Computed values

compound  space group  case  functional  remark  result  experiment
La5N4P  C2/m  -  PBE+D3  -  mean density of states in a window of roughly ±0.2 eV centred on EF 0.105 states/eV per atom  -
Hf2VSe3Te3  P3m1, No. 156  -  PBE  -  mean density of states in a window of roughly ±0.2 eV centred on EF 0.439 states/eV per atom; near-EF spin polarization 48.05 %; largest local magnetic moment (spin contribution) 1.337 μB  -
B2 LuAu  -  +1% biaxial strain parallel to (001)  r²SCAN  -  mean density of states in a window of roughly ±0.2 eV centred on EF 0.462 states/eV per atom; mean Fermi velocity ⟨vF⟩ 7.738 10⁵ m/s; half-trace of the in-plane stress tensor (compression negative) 0.882 GPa  -
rock salt InP  -  -  PBE  -  mean density of states in a window of roughly ±0.2 eV centred on EF 0.561 states/eV per atom; mean Fermi velocity ⟨vF⟩ 6.985 10⁵ m/s  -
Mo  -  -  PBE  -  mean density of states in a window of roughly ±0.2 eV centred on EF 0.639 states/eV per atom; mean Fermi velocity ⟨vF⟩ 7.756 10⁵ m/s  -
NbAl2  I4/mmm, No. 139  pressure: 9 GPa  PBEsol  -  mean density of states in a window of roughly ±0.2 eV centred on EF 0.667 states/eV per atom; mean Fermi velocity ⟨vF⟩ 4.735 10⁵ m/s  -
AuBiAsBr  R3m, No. 160  -  LDA  -  mean density of states in a window of roughly ±0.2 eV centred on EF 0.131 states/eV per atom  -
TiNbCN  P4/mmm, No. 123  -  PBEsol  -  mean density of states in a window of roughly ±0.2 eV centred on EF 0.375 states/eV per atom; mean Fermi velocity ⟨vF⟩ 7.278 10⁵ m/s; VRH shear modulus G 210.1 GPa; Young's modulus E in the Hill approximation 513.4 GPa; C11 581.2 GPa; C12 220.8 GPa  TiNbCN (alloy, Fm-3m): Young's modulus 460 GPa (sound velocity)
HfVN2  P4/mmm, No. 123  -  WC  -  mean density of states in a window of roughly ±0.2 eV centred on EF 0.707 states/eV per atom; mean Fermi velocity ⟨vF⟩ 4.113 10⁵ m/s  -
RhCo  R-3m, No. 166  +1.2% biaxial strain parallel to (11-20)  PBE  -  mean density of states in a window of roughly ±0.2 eV centred on EF 1.474 states/eV per atom; mean Fermi velocity ⟨vF⟩ 3.427 10⁵ m/s; near-EF spin polarization -36.11 %; largest local magnetic moment (spin contribution) 1.939 μB; strain energy Es 4.561 meV per atom; half-trace of the in-plane stress tensor (compression negative) 4.808 GPa  -
Pt3PdGe2Si2  Pm, No. 6  +1% biaxial strain parallel to (001)  r2SCAN+rVV10  -  mean density of states in a window of roughly ±0.2 eV centred on EF 0.227 states/eV per atom  -
hcp Pt  P6_3/mmc, No. 194  -  r²SCAN  -  mean density of states in a window of roughly ±0.2 eV centred on EF 1.727 states/eV per atom; mean Fermi velocity ⟨vF⟩ 4.053 10⁵ m/s  -
InAlO3  Pm-3m, No. 221  with the lattice vectors of YAlO3  r2SCAN+rVV10  -  mean density of states in a window of roughly ±0.2 eV centred on EF 0.167 states/eV per atom  -
RuCo2Cu  Cm, No. 8  -1.5% biaxial strain parallel to (100)  PBE  doubtful  mean density of states in a window of roughly ±0.2 eV centred on EF 1.083 states/eV per atom; half-trace of the in-plane stress tensor (compression negative) -7.422 GPa  -
Ag2NiSn  F-43m, No. 216  -1.5% strain along [001], no Poisson relaxation  PBE  -  mean density of states in a window of roughly ±0.2 eV centred on EF 0.445 states/eV per atom; mean Fermi velocity ⟨vF⟩ 7.555 10⁵ m/s; strain energy Es 1.525 meV per atom; uniaxial stress (tension positive) -1.763 GPa  -
Mn3FeGe4  R3  -  LAK  -  mean density of states in a window of roughly ±0.2 eV centred on EF 0.486 states/eV per atom; near-EF spin polarization -1.62 %; largest local magnetic moment (spin contribution) 2.885 μB  -